{"formula": "Mg3SOSe", "sg": "Cc", "xc": "PBEsol", "volume per atom [A^3/atom]": 19.2}
{"formula": "K2HgSnSe4", "sg": "I-42m", "case": "at 4 GPa", "xc": "r2SCAN+SOC", "volume per atom [A^3/atom]": 25.5, "experiment": "K2HgSnSe4 (I-42m) at ambient pressure: volume = 28.27 Å³/atom (diffraction)"}
{"formula": "TaZn6Al", "sg": "P4/mmm", "xc": "r2SCAN+SOC", "volume per atom [A^3/atom]": 14.7}
{"formula": "Ga2Te5 (digallium pentatelluride)", "sg": "I4/m", "case": "ε_biax = -1.2% in the (001) plane", "xc": "WC", "volume per atom [A^3/atom]": 30.0}
{"formula": "PdAu2Cu9", "sg": "P-3m1", "xc": "MACE-MPA-0 (machine-learned potential)", "volume per atom [A^3/atom]": 13.4}
{"formula": "SnSTe", "sg": "C2/m", "case": "ε_biax = +1.6% in the (100) plane", "xc": "rVV10", "volume per atom [A^3/atom]": 29.6}
{"formula": "MgZn4SSe4", "sg": "I-4m2", "case": "+1% uniaxial strain parallel to [001]", "xc": "HSE06", "volume per atom [A^3/atom]": 23.2}
{"formula": "La2ZnCu", "sg": "Amm2", "xc": "r2SCAN+D3(BJ)-ATM+SOC", "volume per atom [A^3/atom]": 25.3}
{"formula": "Mg6ZnSe3Te4", "sg": "R3m", "xc": "PBEsol", "volume per atom [A^3/atom]": 29.4}
{"formula": "Y6C3SeS2", "sg": "C2/m", "xc": "PBEsol", "volume per atom [A^3/atom]": 18.7}
{"formula": "CaAg3Si2", "sg": "Cmmm", "xc": "LDA", "volume per atom [A^3/atom]": 17.7}
{"formula": "K2BaSnI6", "sg": "R3", "case": "+0.8% uniaxial strain along [11-20]", "xc": "r²SCAN", "volume per atom [A^3/atom]": 49.3}
{"formula": "W2CSi", "sg": "Pmc21", "xc": "r²SCAN", "volume per atom [A^3/atom]": 12.6}
{"formula": "Cu2HgTiSSe3", "sg": "Cm", "xc": "r2SCAN+SOC", "volume per atom [A^3/atom]": 22.5}
{"formula": "SrMgSSe", "sg": "R3m", "xc": "PBEsol", "volume per atom [A^3/atom]": 23.2}
{"formula": "AgCu2I4", "sg": "P-42m", "case": "+2.4% biaxial strain in the (001) plane", "xc": "PET-MAD-S 1.6 (machine-learned potential)", "volume per atom [A^3/atom]": 32.9}